DFT results

pyrophanite (manganese(II) titanate) by r²SCAN0 (remark: in its own antiferromagnetic order) -> net magnetic moment 0.0 μB per atom
L12-ordered Fe3Pt by r²SCAN0 -> net magnetic moment 2.4 μB per atom [experiment: saturation moment per atom 2.15 μB]
tetragonal potassium copper trifluoride (No. 140) by rVV10 (remark: in its own antiferromagnetic order) -> net magnetic moment 0.0 μB per atom
scheelite-type europium(II) tungstate by HSE -> net magnetic moment 1.2 μB per atom